DFT results

molybdenum diselenide [P-6m2] by r2SCAN+rVV10 → volume per atom 21 Å³/atom
N8 Nb1 Zr6 [Cmmm] by DFT (r2SCAN) → volume per atom 12 Å³/atom
Ge1 P1 Sb1 Se1 [R3m] by r2SCAN+rVV10 → volume per atom 24 Å³/atom
Er5 Si3 [P6_3/mcm] by r2SCAN+rVV10 → volume per atom 23 Å³/atom
ZrWRe2N6 [Amm2] by DFT (r2SCAN) → volume per atom 12 Å³/atom
Cu1 Hf1 Nb2 [C2/m] by DFT (r2SCAN) → volume per atom 17 Å³/atom
B12 Ca1 N8 O8 Sr1 [C2] by hybrid DFT (HSE06) → volume per atom 10 Å³/atom
Cu2 Ge1 Mg1 [Cmcm] by DFT (r2SCAN) → volume per atom 15 Å³/atom
FeIr [Pm-3m] by DFT (r2SCAN) → volume per atom 13 Å³/atom
Hf2Ti2Al3 [P6/mmm] by DFT (r2SCAN) → volume per atom 18 Å³/atom
Ga2 Ge6 Ru2 Te3 [P-6m2] by DFT (r2SCAN) → volume per atom 23 Å³/atom
Al2 Hf3 Tc1 [P-3m1] by DFT (r2SCAN) → volume per atom 18 Å³/atom
Mn3 S2 Sn2 [R-3m] by DFT (r2SCAN) → volume per atom 19 Å³/atom
Be1 N3 Si1 Y1 [Cc] by DFT (r2SCAN) → volume per atom 11 Å³/atom
Ir1 Mn1 P8 [P-1] by DFT (PBEsol) → volume per atom 15 Å³/atom
alpha-titanium monoxide by r2SCAN+U → volume per atom 11 Å³/atom [measured: volume 10.80 Å³/atom (diffraction)]